Computed values

formula; space group; case; theory; remark; result; experiment
N2SiZn; R3m, no. 160; -; PBE+D3; -; electron effective mass 0.24 electron masses; -
hexagonal Li3P; P63/mmc; +1% biaxial strain in the (0001) plane; PBE; -; theoretical smallest direct gap 2.142 eV; -
AsGaInSb; Pmm2, no. 25; +1.6% biaxial strain in the (100) plane; PET-OMat-S (machine-learned potential); -; "energy relative to the unstrained cell 4.260 meV/atom; mean in-plane stress, positive in tension 1.397 GPa"; -
anatase-type O2Zr; -; -; PBEsol; without LO-TO splitting; highest zone-center phonon 614 cm⁻¹; O2Zr (monoclinic, P21/c): highest zone-centre phonon 753 cm⁻¹ (powder, Raman spectroscopy)